| crystal | symmetry | case | measured | theory | remark | result |
|---|---|---|---|---|---|---|
| rock-salt AgCl | - | +0.8% biaxial strain in the (111) plane | unstrained AgCl (Fm-3m): highest zone-centre phonon 105 cm⁻¹ (290 K, far-infrared reflection) | DFT (PBEsol) | without LO-TO splitting | top optical phonon 119 cm⁻¹ |
| tetragonal ordered Hf0.25Zr0.75S2 | #115 | at 1.5 GPa | - | HSE06@PBE | - | calculated band gap 1.72 eV |
| RbCdSb | P4/nmm | +2.4% biaxial strain in the (001) plane | - | r2SCAN meta-GGA | - | mean in-plane stress, positive in tension 1.011 GPa |
| WSSe | - | atomically thin sheet | - | RPBE | doubtful | work function 4.77 eV |
| rhombohedral B2Al5P2As5 | #160 | - | - | DFT (PBE) | - | calculated band gap 0.38 eV |
| H2CdGeO4 | Pm | -3% biaxial strain in the (001) plane | - | PBE+D3(BJ) | - | hole mass (harmonic mean over directions) 1.481 m_e |
| tetragonal SiO2 | #139 | -2% uniaxial strain along [100] | unstrained SiO2 (P3221): volume 12.55 Å³/atom (diffraction) | non-SCC DFTB (tight binding) | - | volume 16.6 Å³ per atom |
| SiSn | F-43m | - | - | MACE-MPA-0 (machine-learned potential) | - | energy relative to the C222 structure -157.2 meV/atom |
| tetragonal ordered AlAs0.25Sb0.75 | #121 | +1.2% biaxial strain in the (001) plane | - | DFT (PBEsol) | - | calculated smallest direct gap 0.856 eV |
| monoclinic GeSi2 | #8 | - | - | DFT (PBEsol) | - | lattice constant a 14.48 Å; lattice constant b 3.890 Å; lattice constant c 9.293 Å; density 3.400 g/cm³; mean distance to the nearest neighbour 2.368 Å; β of the conventional cell 106.0 ° |
| tetragonal Mo2Co2Ni intermetallic | #139 | +0.75% biaxial strain in the (110) plane | - | DFT (PBEsol) | - | net moment 0.54 μB per atom |
| ScB5N6 | R32 | - | - | PET-MAD-S 1.6+D3(BJ) (machine-learned potential) | - | volume 9.7 Å³ per atom |